{"formula": "Rb2CdGeSe4", "sg": "I-4", "xc": "r2SCAN", "harmonic mean of the directional hole effective masses [m_e]": 0.806, "median of the energy distribution of optical transitions [eV]": 5.504}
{"formula": "GaS", "sg": "R-3m", "case": "under an applied pressure of 1 GPa", "xc": "r2SCANh", "calculated minimum direct energy gap [eV]": 2.707, "measured": "GaS (3-layer polytype, R-3m): band gap 2.55 eV (film, room-temperature photoluminescence)"}